Sn2MgCaSrBaO8 (P3m1, No. 156) by PBE -> calculated smallest direct gap 2.049 eV
LiAsO2 (P4mm, No. 99) by LDA -> calculated smallest direct gap 1.688 eV
ScTlF4 (P4/mmm, No. 123), under uniaxial strain of +3% in the [001] direction, other dimensions fixed by PBEsol -> calculated smallest direct gap 4.393 eV
Sc2Se3, freestanding sheet by PBE -> calculated smallest direct gap 1.577 eV
HfSiN2O (Cm, No. 8), constrained to the GeSiN2O lattice by PBE0 -> calculated smallest direct gap 5.631 eV
ordered Ga0.5Al0.5As0.5Sb0.5 (R3m, No. 160) by HSE06@PBE -> calculated smallest direct gap 0.857 eV
SiGe (P-3m1) by GFN1-xTB (tight binding) -> calculated smallest direct gap 0.807 eV
ZnSnO3 (R32) by HSE06@PBE -> calculated smallest direct gap 3.058 eV; vs experiment: ZnSnO3 (R-3): band gap 3.7 eV (powder, optical absorption)